- K2MgH4 [I4/mmm]: r2SCAN meta-GGA volume per atom 15.5 Å^3/atom; vs measured: volume 15.82 Å³/atom (diffraction)
- Rb2CaZn2S4 [C2/m]: PET-OMat-S (machine-learned potential) volume per atom 25.8 Å^3/atom
- CoNiRu2Cu3 [Imm2]: PET-OMat-S (machine-learned potential) volume per atom 12.2 Å^3/atom
- CdAl4P4S [Cm]: PET-OMAD-S (machine-learned potential) volume per atom 21.1 Å^3/atom
- ZnCu [Fd-3m]: DFT-LDA volume per atom 12.1 Å^3/atom; vs measured: ZnCu (Pm-3m): volume 12.77 Å³/atom (diffraction)
- Ca2ZnCdP2 [P2/m]: HSE06 hybrid DFT volume per atom 23.0 Å^3/atom
- Ca7MgC16 [Fmmm]: PET-OMAD-S (machine-learned potential) volume per atom 16.3 Å^3/atom
- NbWMo2 [Immm]: r2SCAN meta-GGA volume per atom 16.2 Å^3/atom
- Ba5SeS3Te [Imm2]: r2SCAN meta-GGA volume per atom 36.0 Å^3/atom
- CsICl6 [R-3m]: DFT-LDA volume per atom 28.0 Å^3/atom
- HgZn4S3Te2 [Cm]: PET-OMat-S (machine-learned potential) volume per atom 24.9 Å^3/atom
- La2ScZn [P4mm]: r2SCAN meta-GGA volume per atom 28.0 Å^3/atom
- NaCoNi2O6 [C2/m]: r2SCAN meta-GGA volume per atom 11.2 Å^3/atom
- Hf5Sb4 [I4/m]: DFT (PBEsol) volume per atom 23.9 Å^3/atom
- KAg3ZrSe3S [R3m]: r2SCAN meta-GGA volume per atom 29.0 Å^3/atom
- SrPtAl3 [Fmm2]: r2SCAN meta-GGA volume per atom 20.8 Å^3/atom
- Y4HfZrAs5P [Cm]: r2SCAN meta-GGA volume per atom 22.5 Å^3/atom
- Cd2HgZn3Te6 [P31m]: MACE-MPA-0 (machine-learned potential) volume per atom 33.2 Å^3/atom
- Rb3NaAu2Sb2 [Pm]: r2SCAN meta-GGA volume per atom 35.1 Å^3/atom
- Cu5O8 [F-43m]: r2SCAN meta-GGA (remark: doubtful) volume per atom 10.5 Å^3/atom
- LaPdGa2Al4 [P4/mmm]: r2SCAN meta-GGA volume per atom 18.9 Å^3/atom
- Ta2NbIn2Se6 [R32]: r2SCAN meta-GGA volume per atom 23.9 Å^3/atom
- AgAl6 [I4/mmm]: EAM (force field) volume per atom 16.6 Å^3/atom
- BaZrAs2O8 [C2/m]: HSE06 hybrid DFT volume per atom 16.3 Å^3/atom
- MnV5Co8Ga2 [Amm2]: DFT (PBEsol) (remark: doubtful: it relaxed to a cell whose proportions differ from the given one's by over 8%) volume per atom 11.5 Å^3/atom
- CoCl3 [R-3]: r2SCAN+rVV10 volume per atom 19.8 Å^3/atom
- HfZrS2Se2 [P2_1/m]: r2SCAN+D3(BJ) volume per atom 24.1 Å^3/atom
- Ti2Nb [I4/mmm]: DFT (PBEsol) volume per atom 16.7 Å^3/atom
- Ba2La2SbAs [Cmcm]: r2SCAN+SOC volume per atom 36.3 Å^3/atom
- ordered HfS1.5Se0.5 [P-3m1]: PET-OMat-S+D3(BJ) (machine-learned potential) volume per atom 22.3 Å^3/atom
- InAl2Se3 [C2/m]: rev-vdW-DF2 volume per atom 26.8 Å^3/atom
- V2AuS4 [Imm2]: r2SCAN meta-GGA volume per atom 19.0 Å^3/atom